Calculations on olivine lithium nickel phosphate with BEEF-vdW yield a cell volume per atom of 10 A^3/atom. Experiment gives it a volume of 9.81 Å³/atom (diffraction).